Simulation summary

DFT-LDA run on CdZn₃S₄ (Amm2), -0.8% (001) biaxial strain finished: calculated E_gap = 1.60 eV [experiment: Cd0.25Zn0.75S (alloy, P63mc): band gap 3.2 eV (film, optical absorption)]
SCAN run on YMoN3 (Ama2) finished: calculated E_gap = 1.27 eV
GGA-PBEsol run on SrCaZnGa (Amm2) finished: volume = 27.3 Å³ per atom
HSE06+SOC run on TiPt2S5Se (P3m1) finished: calculated minimum direct band gap = 0.756 eV
DFT-LDA run on MgTiO₃ (Cmcm), keeping the MgSiO₃ lattice finished: calculated minimum direct band gap = 1.665 eV [experiment: unstrained MgTiO3 (R-3): band gap 3.7 eV (298 K)]
GGA-PBEsol run on LaZnGe (Imma) finished: formation energy per atom = -0.62 eV/atom
GGA-PBEsol run on Ca4AsSe2Cl (I4/mmm), on the lattice of Ca4AsS2Cl finished: calculated E_gap = 1.07 eV
HSE run on AgLi₄NBr₂ (R3̄m) finished: Debye temperature (elastic) = 269.5 K
GGA-PBEsol run on Mo2Co5Pt (Amm2) finished: volume = 11.8 Å³ per atom
GGA-PBEsol run on Sc₃In₃AlN₇ (R3m) (remark: doubtful) finished: static εr = 42.5
DFT-LDA run on Ag₂PbSe₂Te (Cmc2₁), keeping the Ag₂SnSe₂Te lattice finished: DOS near EF (about ±0.4 eV) = 0.401 states/eV per atom
GGA-PBEsol run on Ba₂Ag (I4/mmm) finished: stiffness matrix element C13 = 9.30 GPa, stiffness matrix element C33 = 26.92 GPa, stiffness matrix element C44 = 9.31 GPa, polycrystalline Poisson's ratio ν (Hill average) = 0.252, polycrystalline longitudinal sound velocity = 2.435 km s⁻¹, transverse elastic wave velocity in the polycrystal = 1.403 km s⁻¹
optB88-vdW run on InGaAlAs3 (C2221) (remark: doubtful: it includes the strain energy of another functional's geometry) finished: formation energy per atom = -0.36 eV/atom
GGA-PBEsol run on KNaCaSn (F4̄3m) finished: bulk modulus B0 = 22 GPa
HSE run on ZrRhPdAg (Pmmm) (remark: without LO-TO splitting) finished: ω_max(Γ) = 216 cm-1
HSE run on YZr₂Pt₂Rh (I4mm) finished: formation energy per atom = -1.11 eV/atom
GGA-PBEsol run on Rb2LiIrBr6 (P-3m1), -1.2% biaxial strain in the (11-20) plane finished: elastic strain energy = 0.684 meV atom⁻¹, average in-plane normal stress (+ tensile, − compressive) = -0.316 GPa
r²SCAN run on AuGa (P6̄m2) (remark: without LO-TO splitting) finished: ω_max(Γ) = 152 cm-1
GGA-PBEsol run on MgGeSnS3 (P3m1) finished: stiffness matrix element C33 = 110.8 GPa, stiffness matrix element C44 = 50.20 GPa, polycrystalline Poisson's ratio ν (Hill average) = 0.266, polycrystalline longitudinal sound velocity = 5.356 km s⁻¹, transverse elastic wave velocity in the polycrystal = 3.023 km s⁻¹, Debye temperature (elastic) = 367.2 K
HSE run on WAl₂ (Cmcm), P = 1.5 GPa finished: calculated E_gap = 0.00 eV
DFT-LDA run on HfWSe₂Te₂ (P3m1) (remark: doubtful: it includes the strain energy of another functional's geometry) finished: formation energy per atom = -0.56 eV/atom
r²SCAN run on MgGeN2 (P3m1), -1% uniaxial strain along [0001] finished: unit cell dimension a = 3.215 angstrom, cell parameter along the c axis = 5.299 angstrom, density ρ = 4.375 g/cm³, mean NN distance = 1.871 angstrom, minimum first-shell distance around N = 1.755 angstrom, distance from N to its farthest first-shell neighbor = 2.127 angstrom [experiment: unstrained MgGeN2 (Pna21): density 4.41 g/cm³ (X-ray density, X-ray powder diffraction)]
HSE run on TaWRu₄Ir₂ (C2/m) finished: volume = 14.2 Å³ per atom
PET-OMat-S+D3(BJ) (machine-learned potential) run on P₄Se₃ (Pnma), keeping the As₄Se₃ lattice finished: lowest zone-center optical phonon frequency (negative if imaginary) = 16.63 cm-1